First-principles data

## W3N in P6322
r2SCAN+SOC results
atomic volume: 13.2 Å3/atom

## CuPd in R-3m, #166
r²SCAN results
atomic volume: 13.4 Å3/atom
measured: CuPd (Pm-3m): volume 13.34 Å³/atom (diffraction)

## Ga₂IBr in C2/m, #12
optPBE-vdW results
atomic volume: 36.6 Å3/atom

## YNi2Zn in R-3m
r2SCAN-L results
atomic volume: 16.5 Å3/atom

## CdMgRb₂F₆ in Fm-3m, #225
SevenNet-l3i5 (machine-learned potential) results
atomic volume: 15.9 Å3/atom

## AlPt₅Si in P4/mmm, #123
r²SCAN results
atomic volume: 15.1 Å3/atom

## Ag₂Au₃Ni₃ in Fmm2, #42
GGA-PBEsol results
atomic volume: 14.5 Å3/atom

## BeHgZn2S4 in R3m
r2SCAN-L results
atomic volume: 19.7 Å3/atom

## AgAl4 in R-3m
EAM (force field) results
atomic volume: 16.6 Å3/atom

## LaW2SiGeC in P4mm
PET-OMAD-S (machine-learned potential) results
atomic volume: 16.4 Å3/atom

## Ca2MgS3 in P-3m1
r²SCAN results
atomic volume: 21.2 Å3/atom

## GaMo₂C MAX phase, +2% (0001) biaxial strain
LDA results
atomic volume: 13.0 Å3/atom

## GaBN₂ in P-4m2, #115
r²SCAN results
atomic volume: 8.4 Å3/atom

## ZrSc₂Ba₃SO₈ in C2/m, #12
GGA-PBEsol results
atomic volume: 15.3 Å3/atom

## Ta2ZrWC2 in P3m1
r²SCAN results
atomic volume: 14.1 Å3/atom

## AlZr in P4/mmm, #123
GGA-PBEsol results
atomic volume: 18.8 Å3/atom

## Pt8PdAu3 in C2/m
EAM (force field) results
atomic volume: 15.5 Å3/atom

## Pt₅Os in Cmmm, #65
GGA-PBEsol results
atomic volume: 14.8 Å3/atom

## BaCdF4 in Cmc21
GGA-PBEsol results
atomic volume: 17.0 Å3/atom

## AlCo in R-3m, #166
r²SCAN results
atomic volume: 11.2 Å3/atom

## Ga₂PSb in R3m, #160, -1.2% (0001) biaxial strain
MACE-MPA-0 (machine-learned potential) results
atomic volume: 24.7 Å3/atom

## WTaCSe₂ in P3m1, #156
BEEF-vdW results
atomic volume: 17.9 Å3/atom

## ZrSnI₄Cl₂ in P-1, #2
CAM-B3LYP results
atomic volume: 40.5 Å3/atom

## AlBN₂ in R3m, #160, +3% (0001) biaxial strain
r²SCAN results
atomic volume: 8.6 Å3/atom